formula, symmetry, system, observed, theory, remark, result
Gd-In compound Gd2In, P6_3/mmc, -, -, PBE, -, shear modulus 25 GPa; Young's modulus 64 GPa
Tl2InNbTe4 (thallium indium niobium telluride), I-42m, -, -, r²SCAN+rVV10, -, net moment 0.0 μB per atom
Sr2PdAs (strontium palladium arsenide), Fm-3m, -, -, r2SCAN, -, density 5.66 g/cm³; energy above competing phases 220 meV/atom; cohesive energy 3.50 eV/atom; states at Fermi level 0.27 per eV per atom
Li2MnI4 (lithium manganese iodide), I-42m, -, -, r²SCAN+U, the magnetic order is undecided, net moment 0.7 μB per atom
Cs2K4S3 (cesium potassium sulfide), P6_322, -, -, r2SCAN, -, energy of formation -1.2 eV per atom
LuMgAl, Imma, -, -, PBE, -, density 5.74 g/cm³; energy above competing phases 39 meV/atom; cohesive energy 3.26 eV/atom; states at Fermi level 0.74 per eV per atom
TiCoRuGe (titanium cobalt ruthenium germanide), F-43m, -, -, r2SCAN, -, volume 13 Å³ per atom
Li2CaBeN2 (lithium calcium beryllium nitride), R-3m, -, -, r2SCAN, -, calculated band gap 2.4 eV
VO (vanadium oxide), Pbcm, -, -, r²SCAN linear response, -, magnon speed by linear response 112.1 km/s
CsCl-type LaAg, Pm-3m, -, volume = 26.58 Å³/atom (diffraction), PBE, -, volume 28 Å³ per atom
Cs2InAsCl6, Fm-3m, "gap: HSE06, wavelength: 589, thickness: 500", -, r²SCAN+rVV10 with independent particles and HSE06's gap, -, electronic permittivity by independent particles 8.01
K2AlTaS5, P-1, -, -, r²SCAN+rVV10, -, energy of formation -1.3 eV per atom
KBiHfS4 (potassium bismuth hafnium sulfide), P2_1/m, -, -, r²SCAN+rVV10, -, calculated band gap 1.6 eV
RbBF4, Pnma, compare: elements, "volume = 15.61 Å³/atom (diffraction), formation enthalpy = -1880 kJ/mol", RPBE, -, volume in RPBE 18.65 Å³ per atom; formation energy in RPBE -2.960 eV per atom
CaMnN2, R-3m, -, -, PBE, -, energy of formation -0.6 eV per atom
PON, R32, -, -, PBE, -, density 1.94 g/cm³; energy above competing phases 54 meV/atom; cohesive energy 5.00 eV/atom
V2O3F, C2/m, -, -, r²SCAN+U, -, energy of formation -2.7 eV per atom
Li2BaMnV2O8, P-3, -, -, r²SCAN+U, -, density 4.15 g/cm³; energy above competing phases -12 meV/atom
Ruddlesden-Popper Sr2TiO4, I4/mmm, -, -, r²SCAN+rVV10, -, calculated least direct gap 2.59 eV
BeMnAlO4 (beryllium manganese aluminum oxide), P2_1, -, -, r²SCAN+U, -, volume 9 Å³ per atom
Sc9Be4Si8Te3, P-62m, -, -, r2SCAN, -, shear modulus 67.2 GPa; Young's modulus 164 GPa
FeVWO7 (iron vanadium tungsten oxide), R3, -, -, r²SCAN+U, -, net moment 0.0 μB per atom
Mn4P2Se, R3m, -, -, r²SCAN+rVV10, -, net moment 0.0 μB per atom
Al3C2N3, Cm, -, -, PBE, -, density 2.95 g/cm³; cohesive energy 5.59 eV/atom
MgFeS2 (magnesium iron sulfide), P4/mmm, -, -, r2SCAN, -, net moment 0.0 μB per atom
La2CuSnO6, P21/c, element: Cu, -, PBEsol+U+V (U and V by linear response), -, largest moment of an atom by PBEsol+U+V 0.69 μB
Ga3MoO6 (gallium molybdenum oxide), P2_1/m, -, -, r²SCAN+U, -, energy of formation -2.1 eV per atom
NaScSe2 (sodium scandium selenide), R-3m, -, -, an optimally tuned hybrid (PBE-based), -, tuned share of exact exchange at short range 35.5 %; spread of the Wannier function that it's tuned on 2.44 Å²
FeScSbO6, P-31c, -, -, PBE, -, largest atomic moment 1.54 μB; magnetisation 0.23 T; size of the spin polarisation at Fermi level 100 %; lead of parallel spins over the best other order 2 meV per magnetic atom
K4CuO4 (potassium copper oxide), C2/m, -, -, r2SCAN, -, net moment 0.1 μB per atom
LaInSiO5, C2/c, -, -, HSE06, -, calculated band gap 5.4 eV
KNa2CuO2 (potassium sodium copper oxide), I4mm, -, -, HSE06, -, calculated least direct gap 3.79 eV